LDA predicts that RbInTe2 (I4/mcm) has a hole conductivity effective mass (directional harmonic mean) of 0.677 m_0.
SCAN gives InB₃P₄ (I4̄2m, no. 121) a calculated VBM–CBM gap of 0.8 eV.
PET-MAD-S 1.6 (machine-learned potential) gives zinc-blende AlAs (F-43m) a volume per atom of 23 A^3/atom. Experimentally, AlAs (F-43m) has a volume of 22.67 Å³/atom (diffraction).
PBEsol gives RhNiTi₂ (P4/mmm, no. 123) a volume per atom of 14 A^3/atom.